Calculations on InAu₂ (P6₃/mmc) with PET-OMat-S (machine-learned potential) yield an average volume per atom of 20 A^3/atom.
With PBEsol, we obtain for BiAlPd₆ (P4/mmm) (-1% strain applied along the [001] axis) a strain averaged over the two transverse directions of 0.389 %.
Calculations on gallium arsenide (P4/mmm) with PBE yield an average volume per atom of 20 A^3/atom. When GaAs (F-43m) is measured, the volume is 22.59 Å³/atom (diffraction).
Calculations on MnP-type FeAs (Pnma) with LDA yield an average volume per atom of 13 A^3/atom. Experimentally, it has a volume of 13.82 Å³/atom (diffraction).
Calculations on VNb₃Ti₂N₆ (Cm) ((001)-plane biaxial strain: -2%) with r2SCAN yield a density of electronic states g(E) within roughly 0.4 eV on either side of the Fermi level of 0.424 states/eV per atom.
Calculations on antifluorite potassium hexachloroplatinate(IV) with rev-vdW-DF2 yield an average volume per atom of 26 A^3/atom. In the lab, it shows a volume of 25.28 Å³/atom (120 K, diffraction).
Calculations on a 2D slab of tantalum ditelluride with PBEsol yield a nearest-neighbor distance averaged over all atoms of 2.781 Å, a height difference Δz between the highest and lowest atoms of 3.651 Å, a unit cell dimension a of 3.634 Å and a ⟨d⟩ from the Ta site to its 6 NNs of 2.781 Å.
With revPBE, we obtain for Ga₃PAsSb (Imm2) a ΔE_f of -0.3 eV per atom.
With optB88-vdW, we obtain for a 2D slab of indium oxychloride (+2.4% in-plane biaxial strain) a wavenumber of the lowest-lying optical phonon at the Brillouin zone centre (negative if imaginary) of 62.54 cm-1.
With PBE, we obtain for Nb₂Li₁₆N₈O (R3̄) a theoretical band gap E_g of 3.5 eV.
With PET-OMat-S (machine-learned potential), we obtain for Sn₅Si₃ (R3m) a wavenumber of the lowest-lying optical phonon at the Brillouin zone centre (negative if imaginary) of 34.78 cm-1.
Calculations on NaKGeAs₂ (Ima2) ((001)-plane biaxial strain: -1.5%) with PBE yield an average volume per atom of 29 A^3/atom.
With r2SCAN, we obtain for HgRb₂F₄ (I4/mmm) (at 2 gigapascals) (remark: doubtful) a c of 13.62 Å, a d_min(Hg–first shell) of 2.255 Å and a longest Hg bond length in the first coordination shell of 2.258 Å. As measured, HgRb2F4 (I4/mmm) at ambient pressure has c = 13.757 Å (single crystal, single-crystal diffraction).
With HSE06@PBE, we obtain for hexagonal LiZnSb (P63mc) a theoretical band gap E_g of 1.0 eV.
Calculations on wurtzite AlSb (P63mc) with PBE yield an elastic stiffness coefficient c13 of 23.17 GPa, an elastic stiffness coefficient c33 of 104.5 GPa, an elastic stiffness coefficient c44 of 22.95 GPa, a Poisson's ratio (Hill) of 0.261, a H_V (empirical estimate) of 4.255 GPa and a speed of sound (longitudinal, polycrystalline) of 4.617 km s⁻¹. Experiment gives AlSb (F-43m) a longitudinal speed of sound of 4.91 km/s. Experiment gives AlSb (zinc blende, F-43m) a microindentation hardness of 400 kgf/mm², or 3.92 GPa (20 g load, PMT-3 microhardness tester). Experiment gives AlSb (zincblende, F-43m) a Poisson's ratio of 0.33.
Calculations on yttrium sesquicarbide (I4̄3d) ((001)-plane biaxial strain: +2.25%) with PBEsol yield a density of electronic states g(E) within roughly 0.4 eV on either side of the Fermi level of 0.363 states/eV per atom, an elastic strain energy of 11.37 meV per atom and an average in-plane stress (tensile positive) of 6.117 GPa.
Calculations on Ag4ClI3 (Cm) (at 0.5 GPa) with HSE06+D3(BJ) yield a theoretical smallest direct gap of 2.354 eV.
Calculations on Bi₂MnSe₂Te₂ (R3m) ((0001)-plane biaxial strain: +2%) with PBE+D3(BJ) yield a unit cell dimension a of 4.245 Å, a c of 38.13 Å, a theoretical density of 7.416 g/cm³, a nearest-neighbor distance averaged over all atoms of 2.887 Å, a d_min(Bi–first shell) of 2.883 Å and a longest Bi bond length in the first coordination shell of 3.231 Å.
With PET-OMat-S (machine-learned potential), we obtain for Nb₄AsP₃ (Pmm2) ((001)-plane biaxial strain: -2%) an elastic strain energy of 13.49 meV per atom and an average in-plane stress (tensile positive) of -6.766 GPa.
Calculations on TlNiTi (P6̄2m) with optB86b-vdW yield a net spin moment of 0.1 Bohr magnetons per atom.
With HSE06@PBE, we obtain for lanthanum tantalate (P4̄m2) (at the lattice parameters of LuTaO₄) a theoretical smallest direct gap of 3.449 eV.
With PBEsol+U, we obtain for copper(I) sulfide (Cmcm) a G_Hill of 20.77 GPa, a Hill Young's modulus E_H of 55.05 GPa, a Poisson's ratio (Hill) of 0.326, a speed of sound (longitudinal, polycrystalline) of 3.818 km s⁻¹ and a transverse wave speed c_T in a polycrystalline solid of 1.942 km s⁻¹.
Calculations on YBi2O4Cl (P4/mmm) (+1.5% biaxial strain in the (110) plane) with PBEsol yield an out-of-plane strain ε_⊥ for the (110) orientation of -0.518 %.
Calculations on PdNi₂ (P3̄m1) with SevenNet-l3i5 (machine-learned potential) yield an average volume per atom of 13 A^3/atom.